compound, space group, system, theory, remark, result, lab value
La4Bi2AsN2, C2/m, -, HISS, -, density of states within about 0.4 eV of the Fermi energy 0.240 states/eV per atom, -
rhombohedral In3Te, "R-3m, #166", "(11-20) facet, film thickness 6.2 Å", HSE03+SOC, -, calculated band gap 0.00 eV, -
natisite-type Na2TiGeO5, -, "neutral Ti on the Ge site, 36-atom cell, μ_i = μ_i(pure element)", hybrid DFT (HSE06), -, ΔE_f -4.14 eV, -
monoclinic CsCaMnCl6, "C2, #5", "(100) facet, film thickness 13.8 Å", r²SCAN+rVV10, -, total magnetic moment per atom 0.44 μB per atom, -
monoclinic Cu2ZnSiS2Te2, "C2, #5", "Se-for-Te substitution, 1/8 substitution", BEEF-vdW, doubtful: it includes the strain energy of another functional's geometry, substitutional energy -0.47 eV, -
monoclinic CoCuCr2O8, "C2/m, #12", -, PBEsol+DMFT, -, highest long-lived on-site d-electron moment in the paramagnetic (PM) phase 0.899 Bohr magnetons; largest instantaneous d-shell moment m_inst 1.693 Bohr magnetons, -
tetragonal Mg2Au4AgZn, "P4/mmm, #123", "In-for-Mg substitution (14-fold site), 1/8 substitution", OFR2, -, density of states within about 0.4 eV of the Fermi energy 0.267 states/eV per atom, -
tetragonal Ag9Cu, "P4/mmm, #123", "(110) facet, film thickness 6.1 Å", EAM (force field), -, γ_surf 0.95 J m-2, -
orthorhombic ordered Ge0.5Si0.5O2, "P2221, #17", "neutral vacant O site (next to 2 Si), 24-atom cell, μ_i = μ_i(pure element)", SCAN, doubtful: it includes the strain energy of another functional's geometry, ΔE_f 5.82 eV, -
monoclinic Cs3BP2, "C2/c, #15", "(110) facet, film thickness 6.6 Å", DFT (r2SCAN), -, γ_surf 0.20 J m-2, -
monoclinic Gd2Ge2O7, "C2/m, #12", "(110) facet, film thickness 5.5 Å", rigid-ion Morse (force field), -, γ_surf 0.92 J m-2, -
Mg2Zn5O7, C2/m, "In substituting for Zn (site 1 of 3), 1 in 15", optB88-vdW, doubtful: it includes the strain energy of another functional's geometry, substitutional energy 1.38 eV, -
rhombohedral MgScS2, "R-3m, #166", "(11-20) facet, film thickness 5.4 Å", WC, -, density of states within about 0.2 eV of the Fermi energy 0.629 states/eV per atom, -
orthorhombic Pb3Mg2Se2Te3, "Immm, #71", -, DFT (PBEsol), -, average volume per atom 28.6 Å³/atom, -
Hf4V4Si3Ge, Amm2, -, DFT (PBEsol), doubtful: it relaxed to a cell whose proportions differ from the given one's by over 8%, "density of states within about 0.4 eV of the Fermi energy 0.576 states/eV per atom; E_mix (ref. HfVGe and HfVSi, both I4/mmm) -0.620 meV/atom", -
tetragonal AgZn2GaSe4, "I-42m, #121", "P-for-Se substitution, 1/16 substitution", hybrid DFT (HSE06), -, calculated maximum bandgap in the neighbourhood of the Fermi energy 1.635 eV; calculated highest occupied to lowest unoccupied eigenvalue gap 0.000 eV, -
trigonal TiTa3V8, "P3m1, #156", "neutral vacant Ta site (next to 4 Ta and 12 V), supercell of 36 atoms", r²SCAN+rVV10, -, density of states within about 0.4 eV of the Fermi energy 1.192 states/eV per atom, -
monoclinic Ta2Mo2Se7Te, "Pm, #6", -, DFT-LDA, -, density of states within about 0.4 eV of the Fermi energy 0.581 states/eV per atom, -
tetragonal Sr2Cu, "I4/mmm, #139", "(110) facet, film thickness 8.0 Å", PET-OMAD-S (machine-learned potential), -, γ_surf 0.41 J m-2, -
tetragonal Ti2MoGa2, "P4/mbm, #127", "(100) facet, film thickness 13.5 Å", vdW-DF-cx, -, density of states within about 0.2 eV of the Fermi energy 0.910 states/eV per atom, -
tetragonal Ta4Nb3V, "P4/mmm, #123", "Pb-for-Nb substitution (14-fold site), 1/12 substitution", HSE03, -, density of states within about 0.4 eV of the Fermi energy 1.045 states/eV per atom, -
Ga5PAs2Sb2, I-4m2, "(100) surface, 8.2 Å film", DFT (PBEsol), -, calculated min. direct gap 0.494 eV, -
Ba2PdSn6, P-3m1, "(10-10) surface, 11.9 Å film", DFT (PBEsol), doubtful, density of states within about 0.2 eV of the Fermi energy 0.334 states/eV per atom, -
ScHfGe4, Amm2, -, DFT (PBEsol), -, average volume per atom 17.5 Å³/atom, -
monoclinic Ag2HgSe2, "C2/m, #12", -, RS-DDH, -, calculated maximum bandgap in the neighbourhood of the Fermi energy 1.489 eV; calculated highest occupied to lowest unoccupied eigenvalue gap 1.489 eV, -
orthorhombic Cs2Mn3Te4, "Ibam, #72", "neutral vacant Mn site (site 2 of 2), supercell of 36 atoms", hybrid DFT (HSE06), not the ground state, total spin moment m_s of the cell 53 Bohr magnetons; largest single-site spin moment (m_max) 4.497 Bohr magnetons, -
cubic RhZn7, "Fm-3m, #225", "neutral vacant Zn site (next to 2 Rh and 10 Zn), supercell of 32 atoms", DFT-LDA, -, density of states within about 0.4 eV of the Fermi energy 0.365 states/eV per atom, -
tetragonal NbRu3Co2Al4, "P4mm, #99", "neutral vacant Ru site (next to 8 Al, 1 Co and 5 Ru), supercell of 40 atoms", DFT (r2SCAN), -, mean outward relaxation of the nearest neighbours around the defect -0.003 Å; largest host-atom relaxation distance 0.021 Å, -
trigonal Ba3SrNb2O9, "P-3m1, #164", "Cs-for-Ba substitution (12-fold site), 1/9 substitution", DFT (PBEsol), -, total spin moment m_s of the cell 0.998 Bohr magnetons, -
h-YInO3, -, "Fe-for-In substitution, 1/6 substitution", PBEsol+U, -, total spin moment m_s of the cell 5 Bohr magnetons; largest single-site spin moment (m_max) 4.138 Bohr magnetons, -
2H delafossite AgAlO2, -, -, DFT (r2SCAN), -, lattice constant a 2.880 Å; c lattice constant 12.26 Å, "a = 2.896, c = 12.219 Å (diffraction)"
MnAl6, Cmcm, "Sb substituting for Al (site 1 of 3), 1 in 24", r²SCAN+rVV10, -, density of states within about 0.4 eV of the Fermi energy 0.282 states/eV per atom, -